monoclinic Sr1 Te4 Y2 (space group P2/m, #10), neutral Y vacancy (site 1 of 2), relative to the pure elements, supercell of 28 atoms; mBEEF (remark: doubtful: it includes the strain energy of another functional's geometry); formation energy 6.38 eV
orthorhombic Ag7 Au5 (space group Pmm2, #25), neutral Ag vacancy (site 2 of 5), 36-atom supercell, Ag-rich conditions; HSE06 (remark: doubtful: it includes the strain energy of another functional's geometry); formation energy 0.94 eV
tetragonal Cu4 Pd4 Pt1 (space group I4/mmm, #139); PET-OMat-S (machine-learned potential); volume per atom 13.9 A^3/atom
HfTaSi (space group P4/nmm); rev-vdW-DF2 (remark: doubtful: it includes the strain energy of another functional's geometry); enthalpy of formation -0.64 eV per atom
Zr2Pt2GaBi (space group I-42d); r2SCAN; enthalpy of formation -1.00 eV per atom
hexagonal Co7 Pd3 (space group P$\bar{6}$m2, #187), Fe atom occupying a Co lattice site (site 3 of 4), dopant: Fe, 4.76%; r2SCAN; a 2.608 angstrom; lattice constant c 20.76 angstrom; average nearest-neighbor distance at the 12-coordinate dopant site 2.630 angstrom; ΔV$_{atom}$/V$_{atom}$ 0.508 %
chalcopyrite copper gallium telluride (space group I$\bar{4}$2d, #122); HSE06; calculated maximum gap around the Fermi energy 1.308 eV; calculated HOMO-LUMO gap 1.308 eV; vs measured: band gap 1.24 eV (at about 300 K)
monoclinic Co3 Ni2 O8 (space group C2/m, #12), (100) surface plane, t$_{film}$ = 8.9 Å; r2SCAN; γ$_{surf}$ 0.96 J m⁻²